V2ZnN (P63/mmc), on the lattice of Ti2ZnN by WC → DOS within ~0.2 eV of EF 0.690 states/eV per atom
IrRu7 (Fm-3m) by HSE06 → DOS within ~0.2 eV of EF 0.786 states/eV per atom
ScCdNi4 (F-43m), +2% [001] uniaxial strain, lateral dimensions fixed by PBEsol → DOS within ~0.2 eV of EF 0.710 states/eV per atom, strain-induced change in total energy 3.928 meV/atom, σ_uniaxial (tensile > 0) 4.710 GPa
ZrHfNbN3 (P3m1), -1.5% equibiaxial strain in (0001) by optPBE-vdW → DOS within ~0.2 eV of EF 0.358 states/eV per atom, strain-induced change in total energy 7.443 meV/atom, average in-plane stress (tensile positive) -6.689 GPa
YZn2AlSi (Imm2) by HSE06 → DOS within ~0.2 eV of EF 0.255 states/eV per atom
Rh2ZnAl (Fm-3m), +2% strain applied along the [001] axis by LDA → DOS within ~0.2 eV of EF 0.276 states/eV per atom, average Fermi velocity 7.734 10⁵ m/s, strain-induced change in total energy 3.409 meV/atom, σ_uniaxial (tensile > 0) 4.289 GPa
InGa2Zn (P4/mmm), in the InGa2Sn lattice by PBEsol → DOS within ~0.2 eV of EF 0.471 states/eV per atom
orthorhombic SrCuO2 by r2SCAN+SOC → DOS within ~0.2 eV of EF 0.168 states/eV per atom
omega-phase Ti by LDA → DOS within ~0.2 eV of EF 1.020 states/eV per atom, average Fermi velocity 2.409 10⁵ m/s
MoSbBi (I4/mmm), +0.5% equibiaxial strain in (001) by HSE06+D3(BJ) → DOS within ~0.2 eV of EF 0.429 states/eV per atom
Y2Co2Ga (Immm) by LDA → DOS within ~0.2 eV of EF 0.869 states/eV per atom
MoAs2 (C2/m), +1.6% biaxial strain in the (001) plane by HSE06 → DOS within ~0.2 eV of EF 0.217 states/eV per atom, strain-induced change in total energy 8.481 meV/atom, average in-plane stress (tensile positive) 5.029 GPa
Ti4N5 (I4/m) by LDA → DOS within ~0.2 eV of EF 0.209 states/eV per atom
LaAgAu2 (I4/mmm), in the LaRhAu2 lattice by vdW-DF-C09 → DOS within ~0.2 eV of EF 0.618 states/eV per atom, average Fermi velocity 4.670 10⁵ m/s
ε-Fe3N by PBEsol+SOC → DOS within ~0.2 eV of EF 0.796 states/eV per atom, maximum site-projected spin moment 2.070 μ_B, maximum magnitude of the site-projected orbital moment 0.044 μ_B; vs measured: ordered moment = 2 μB (powder, for Fe, SQUID magnetometry)
Zr2SiSb3 (P-4m2) by AM05 → DOS within ~0.2 eV of EF 0.323 states/eV per atom
IrGe (P63/mmc) by r2SCAN → DOS within ~0.2 eV of EF 0.344 states/eV per atom, average Fermi velocity 8.740 10⁵ m/s
RuCu8 (I4/mmm) by LDA → DOS within ~0.2 eV of EF 0.686 states/eV per atom
HfTe (P-6m2), at 4 GPa by LAK → DOS within ~0.2 eV of EF 0.103 states/eV per atom
MgLaPd2 (R-3m) by r2SCAN+SOC → DOS within ~0.2 eV of EF 0.422 states/eV per atom, average Fermi velocity 5.433 10⁵ m/s
Au3ZnAl2 (P4/mmm) by r2SCAN+rVV10 → DOS within ~0.2 eV of EF 0.250 states/eV per atom
HfNi5 (Cmmm), +3% equibiaxial strain in (100) by TASK (remark: doubtful: the average over energy may be far from the value at the Fermi level itself, and can even change the other way) → DOS within ~0.2 eV of EF 0.932 states/eV per atom
ordered Si0.5Sn0.5 (R-3m) by HSE06 → DOS within ~0.2 eV of EF 0.136 states/eV per atom
VNi2Al (Fm-3m) by r2SCAN+SOC → DOS within ~0.2 eV of EF 0.819 states/eV per atom